First-principles data

[DFT-PBEsol] ordered Cd0.25Zn0.75Te (Pmm2, No. 25): mean atomic volume = 29.4 A^3/atom
[DFT-HSE06] HfScSi (Ima2, No. 46): softest optical mode frequency at q = 0 (negative if unstable) = 101.2 1/cm
[DFT-PBEsol] ScCu3 (P6_3/mmc, No. 194): theoretical band-gap energy = 0.00 eV
[DFT-r2SCAN] Ba5Sb2OSe (P4/mmm): formation enthalpy = -1.87 eV/atom
[DFT-r2SCAN] CO2 (C2, No. 5), -3% biaxial strain in the (001) plane: longest O–neighbour distance in the first coordination sphere = 1.407 Å, (001) out-of-plane strain = 2.058 %
[MACE-MPA-0+D3(BJ) (machine-learned potential)] Sc3BiSe4Cl4 (Cm, No. 8): incompressibility = 26 GPa
[PET-OMAD-S (machine-learned potential)] In2Al2N3P (C2, No. 5): mean atomic volume = 14.8 A^3/atom
[HSEsol] HfZr5Al3N3 (Cm, No. 8): mean atomic volume = 15.9 A^3/atom
[DFT-r2SCAN] rock-salt SrSe (Fm-3m), -1.2% biaxial strain in the (001) plane: density = 4.566 g/cm3, avg. NN distance rNN = 3.101 Å, shortest bond length from Se to its first coordination sphere = 3.101 Å, longest Se–neighbour distance in the first coordination sphere = 3.150 Å, (001) out-of-plane strain = 0.360 %; vs lab value: unstrained SrSe (Fm-3m): density 4.54 g/cm³
[r2SCAN+SOC] Mo4CoP (I422, No. 97): mean atomic volume = 13.8 A^3/atom
[DFT-r2SCAN] Nb5Ag (P4/mmm), on the lattice of Nb5Cu: avg. NN distance rNN = 2.782 Å, average nearest-neighbor distance at the 14-coordinate Ag site = 3.001 Å
[SevenNet-l3i5 (machine-learned potential)] ordered MnCdS0.5Se1.5 (R3m, No. 160) (remark: not the ground state): stiffness matrix element C44 = 24.26 GPa, νH = 0.315, polycrystalline longitudinal sound velocity = 4.065 km s⁻¹, transverse acoustic velocity vT in polycrystalline form = 2.112 km s⁻¹, ΘD (elastic) = 253.8 K
[MS0] Ag3SbTe4 (C2/m, No. 12): theoretical band-gap energy = 0.00 eV
[optPBE-vdW] YZnP (P-6m2, No. 187): softest optical mode frequency at q = 0 (negative if unstable) = -27.22 1/cm
[DD-r2SCANH] chalcopyrite MgSiP2: theoretical band-gap energy = 2.15 eV; vs lab value: band gap 2.34 eV (chalcopyrite, UV-vis-NIR transmittance)
[DFT-r2SCAN] KAu2 (Imma, No. 74): softest optical mode frequency at q = 0 (negative if unstable) = 41.48 1/cm